First-principles data

- Ba2 Li1 O6 Ru1 (space group I4/mmm), constrained to the LiSr$_2$RuO$_6$ lattice: HSE06 computed electronic band gap 0.00 eV
- MoH3F3 (space group R3m), at 4 GPa: HSE06+D3 computed electronic band gap 4.26 eV
- TaP (space group I41md), +1% uniaxial strain along [001]: LDA computed electronic band gap 0.00 eV; vs measured: unstrained TaP (I41md): band gap 0 eV (metallic, no gap)
- C1 O1 S1 (space group R3m), (10-10) biaxial strain, ε = +1%: LDA computed electronic band gap 4.25 eV